DFT results

Li3LuO3 (lithium lutetium oxide) in R-3c / HSE06 / calculated least direct gap 4.40 eV
RbMnF4 in P4/mmm / PBE / volume 16.7 Å³/atom; vs experimental value: RbMnF4 (P21/c): volume = 15.33 Å³/atom (293 K, diffraction)
potassium aurate in Pmmm / HSE06 / formation energy -0.72 eV/atom
Ca-Mn-Ni compound CaMnNi4 in F-43m / r2SCAN / volume 13.6 Å³/atom
Y3Zr2Si3 in P63/mcm / PBE / density 5.00 g/cm³ / energy above competing phases 47 meV/atom / cohesive energy 5.56 eV/atom / states at Fermi level 0.96 per eV per atom
CuFeF5 (copper iron fluoride) in C2 / r2SCAN+U (remark: the magnetic order is undecided) / net magnetic moment 0.57 μB/atom
NaMnCrF6 (sodium manganese chromium fluoride) in R-3 / PBE / volume 13.6 Å³/atom; vs experimental value: NaMnCrF6 (P321): volume = 12.98 Å³/atom (diffraction)
BiPoI in P3m1 / HSE06 / calculated band gap 1.14 eV
Al2VBO6 in Pnma / r2SCAN+U / bulk modulus 222 GPa
BaCaTc2O6 (barium calcium technetium oxide) in Pmc2_1 / r2SCAN / formation energy -2.38 eV/atom
CdSc2HfO6 in R3 / r2SCAN / net magnetic moment 0.00 μB/atom
Cs2PtH2 (cesium platinum hydride) in I4/mmm / r2SCAN+rVV10 / formation energy -0.39 eV/atom
La(CN2)Cl in P2_1/m / r2SCAN / electronic permittivity by r2SCAN 4.41
Fe(OH)3·H2O in Pc / r2SCAN+U+rVV10 / density 2.79 g/cm³ / energy above competing phases 41 meV/atom
O'3-NaNiO2 in C2/m / r2SCAN+U+rVV10 / largest atomic moment 0.99 μB / magnetisation 0.00 T / lead of parallel spins over the best other order -4 meV per magnetic atom; vs experimental value: ordered moment = 1 μB (monoclinic Jahn-Teller distorted layered structure, powder, for Ni, neutron diffraction)
Ba-Mg-Pt-Hg compound Ba2Mg4PtHg3 in P4mm / r2SCAN / density 7.23 g/cm³ / cohesive energy 2.30 eV/atom / states at Fermi level 0.65 per eV per atom
Hf-Zr-Ti compound HfZrTi4 in P6/mmm / r2SCAN (remark: the magnetic order is undecided) / net magnetic moment 0.12 μB/atom
La2MnCrO6 (lanthanum manganese chromium oxide) in P2_1/c / PBE / density 6.60 g/cm³ / energy above competing phases 27 meV/atom / cohesive energy 6.19 eV/atom / states at Fermi level 0.12 per eV per atom
HfSiO4 in I41/amd / HSE06 / calculated least direct gap 7.66 eV
Pb2ZnF6 in I4/mmm / r2SCAN / density 7.97 g/cm³ / energy above competing phases 15 meV/atom / cohesive energy 3.94 eV/atom
Zr2FeP2 (zirconium iron phosphide) in P6_3/mmc / r2SCAN (remark: the magnetic order is undecided) / largest atomic moment 1.81 μB / magnetisation 0.25 T / size of the spin polarisation at Fermi level 31 % / lead of parallel spins over the best other order 4 meV per magnetic atom
AgSe2O5 in I-4 / PBE+D3 / volume 19.3 Å³/atom
magnesium nitrate in Pa-3 / r2SCAN+rVV10 / density 2.34 g/cm³ / energy above competing phases -159 meV/atom / cohesive energy 4.16 eV/atom; vs experimental value: density = 2.3 g/cm³ (cubic, approximate)
Co-Fe-Ga compound Co2FeGa in Pm-3m / PBE / largest atomic moment 2.82 μB / magnetisation 1.24 T / size of the spin polarisation at Fermi level 81 % / lead of parallel spins over the best other order 101 meV per magnetic atom; vs experimental value: Co2FeGa (Fm-3m): saturation moment per atom = 1.29 μB (at 4.2 or 5 K)
MnHfV2O8 (manganese hafnium vanadium oxide) in I-4m2 / r2SCAN+U / density 5.40 g/cm³ / energy above competing phases 16 meV/atom
SrEuOs4P4 (strontium europium osmium phosphide) in P4/mmm / r2SCAN / density 10.24 g/cm³ / energy above competing phases 1 meV/atom / cohesive energy 5.77 eV/atom / states at Fermi level 0.37 per eV per atom
CaTb3MgSi3 (calcium terbium magnesium silicide) in P-31m / r2SCAN / volume 24.1 Å³/atom
MoNiAs2 in P63/mmc / r2SCAN / volume 15.2 Å³/atom
Co2O(PO4) in C2/c / r2SCAN+rVV10 / volume 10.6 Å³/atom
V4CoGe3 in P-31m / PBEsol (remark: the magnetic order is undecided) / largest atomic moment 0.79 μB / magnetisation 0.00 T / size of the spin polarisation at Fermi level 0.0 % / lead of parallel spins over the best other order -1 meV per magnetic atom
silicon in I4/mcm / r2SCAN / density 2.06 g/cm³ / energy above competing phases 159 meV/atom; vs experimental value: Si (Fd-3m): density = 2.33 g/cm³ (bulk)
CrTiF6 in P-1 / r2SCAN+U / shear modulus 36.4 GPa / Young's modulus 79.1 GPa